| compound | space group | measured | theory | volume [Å³ per atom] |
|---|---|---|---|---|
| TiTaC₂ | P4/mmm | - | PBEsol | 10.5 |
| NbNO | I41md | NbNO (P21/c): volume = 10.65 Å³/atom (diffraction) | PBEsol | 13.2 |
| rutile-type silicon dioxide | - | volume = 7.75 Å³/atom (diffraction) | PBE | 8.0 |
| TaWGe₂Si₂ | Cm | - | MACE-MPA-0 (machine-learned potential) | 14.9 |